DFT results

Calculations on Fe2SbO (Imma) with CHGNet 0.3.0 (machine-learned potential) yield a volume of 18.0 Å³ per atom.

With CHGNet 0.3.0 (machine-learned potential), we obtain for NbW6Al (P4/mmm) (+2.4% (001) biaxial strain) a volume of 16.4 Å³ per atom.

With DFT (r2SCAN), we obtain for 87R-SiC (R3m) (+2.4% biaxial strain in the (0001) plane) a volume of 10.8 Å³ per atom. Experiment gives unstrained SiC (R3m) a volume of 10.34 Å³/atom (diffraction).

Calculations on LiNbO3-type magnesium metatitanate (R3c) (+1% (0001) biaxial strain) with r²SCAN+rVV10 yield a volume of 10.2 Å³ per atom. Experimentally, unstrained MgTiO3 (R-3) has a volume of 10.26 Å³/atom (diffraction).